DFT results

TiAl3-type Pd3In in I4/mmm, +3% uniaxial strain along [100] by TPSS => density of states N(E) averaged over approximately EF ± 0.2 eV 0.391 states/eV per atom, average Fermi velocity 6.586 10⁵ m/s
triclinic ordered ZnSiP0.5SbAs0.5 in P1, ordered P1 structure with 50% unlike-atom pairs by HSE06 => computed E_gap 0.95 eV
tetragonal InPt2Y2 in P4/mbm by SevenNet-0 (machine-learned potential) => bulk modulus K 98 GPa
1T-SnSe2 in P-3m1, -0.75% biaxial strain in the (10-10) plane by HSE06+D3 => computed E_gap 1.34 eV; vs measured: unstrained SnSe2 (P-3m1): band gap = 1.0 eV
tetragonal Cd2La5Sn in I4/mcm by r²SCAN+D3(BJ)+SOC => volume per atom 31.6 Å^3/atom
tetragonal AgLiN2Sn in P-4m2 by LDA => stiffness matrix element C44 28.98 GPa, Hill-averaged Poisson ratio 0.313, longitudinal sound velocity vl (polycrystalline) 5.105 km s⁻¹, vt (polycrystal) 2.664 km s⁻¹, Debye temperature from elastic wave velocities 372.3 K
trigonal Mo2Se2Te4V in P3m1 by HISS => largest local spin magnetic moment μ_spin 1.626 Bohr magnetons
hexagonal AlMgNi2 in P63/mmc by LDA => bulk modulus K 116 GPa
tetragonal OS2Y2 in P4/nmm by r²SCAN+D3(BJ) => volume per atom 20.3 Å^3/atom; vs measured: OS2Y2 (P21/c): volume = 19.20 Å³/atom (293 K, diffraction)
tetragonal BaLaS5Ti2 in P4/mmm by SevenNet-l3i5 (machine-learned potential) (remark: without LO-TO splitting) => highest-frequency Γ mode without LO–TO splitting 403 cm-1
TaNi2B4 in Immm, at 4.5 GPa by SOGGA => volume per atom 8.3 Å^3/atom
C26H8F4N4S2 in P21/c, at 0.5 GPa by sX-LDA => computed minimum vertical band gap 0.481 eV
La2OsRhSi4 in Amm2 by PET-OMAD-S (machine-learned potential) => ΔEf -0.85 eV per atom
trigonal IrMoO6Ru in P-3m1, ordered P-3m1 structure with 33% unlike-atom pairs by PBEsol (remark: not the ground state) => density of states N(E) averaged over approximately EF ± 0.4 eV 0.354 states/eV per atom, spin polarization ratio near the Fermi energy -19.79 %, largest local spin magnetic moment μ_spin 1.606 Bohr magnetons, energy relative to the P3m1 ordering 2.830 meV/atom
tetragonal CoFe5Mn2 in P4mm by MACE-MPA-0 (machine-learned potential) (remark: without LO-TO splitting) => highest-frequency Γ mode without LO–TO splitting 237 cm-1
orthorhombic Bi5InSr2 in Cmmm by SOGGA11 => density of states N(E) averaged over approximately EF ± 0.2 eV 0.593 states/eV per atom
rhombohedral AgCu4Pt2Ru in R-3m by SevenNet-0 (machine-learned potential) => bulk modulus K 165 GPa
rhombohedral Br6InTi in R-3 by r2SCAN => volume per atom 28.7 Å^3/atom
triclinic C18H10Cl2O2Se2 in P-1, under an applied pressure of 4 GPa by HSE06+D3 => computed E_gap 1.63 eV
tetragonal Cl4Li2Mn in I-42m, +0.8% isotropic strain within the (001) plane by LDA => volume per atom 21.4 Å^3/atom
monoclinic Ba2Cu3FeGa10 in Cm, under an applied pressure of 2.5 GPa by r2SCAN => unit-cell edge length a 10.81 angstrom, lattice parameter b 7.017 angstrom, cell parameter along the c axis 8.185 angstrom, crystal density 7.031 g cm⁻³, mean NN distance 2.506 angstrom, shortest Cu–neighbor distance in the first coordination shell 2.333 angstrom
wolframite InNbO4, -2% isotropic strain within the (001) plane by PBEsol => volume per atom 11.8 Å^3/atom; vs measured: unstrained InNbO4 (P2/c): volume = 11.96 Å³/atom (diffraction)
monoclinic Ag3W5 in C2/m by PBEsol => ΔEf 0.63 eV per atom
CrNi8 in I4/mmm by r2SCAN => ΔEf 0.03 eV per atom
HfMoN2 in P-6m2 by r2SCAN => unit-cell edge length a 3.158 angstrom, cell parameter along the c axis 10.22 angstrom, crystal density 11.38 g cm⁻³, mean NN distance 2.192 angstrom, shortest Mo–neighbor distance in the first coordination shell 2.208 angstrom, maximum first-shell bond length around molybdenum 2.236 angstrom
hexagonal CuGeLu3S7 in P63, under an applied pressure of 7.5 GPa by r2SCAN => volume per atom 18.0 Å^3/atom
monoclinic O4SnSr2 in P21/c, -0.8% [010] uniaxial strain by HSE06 => computed minimum vertical band gap 4.110 eV; vs measured: unstrained O4SnSr2 (Cmce): optical gap = 4.6 eV (roughly, at an unstated temperature, by optical absorption)
RbInP in C2/m by r2SCAN => bulk modulus K 29 GPa
orthorhombic ordered Cs0.5Rb1.5PBr5 in Pmm2 by HSE06 => bulk modulus K 9 GPa
monoclinic ordered Hf0.25Ti0.75O2 in Cm, -1% isotropic strain within the (100) plane by PET-OMat-S+D3(BJ) (machine-learned potential) => E_strain 2.050 meV/atom, average in-plane normal stress (+ tensile, − compressive) -2.717 GPa
V7Co in I4/mmm by HSE06 (remark: without LO-TO splitting) => highest-frequency Γ mode without LO–TO splitting 338 cm-1
ilmenite-type LiNbO3, uniaxial [1-100] strain of +2.25%, laterally clamped by RS-DDH => computed minimum vertical band gap 6.100 eV; vs measured: unstrained LiNbO3 (R3c): smallest direct gap = 4.0 eV (single crystal, 298 K, direct transition)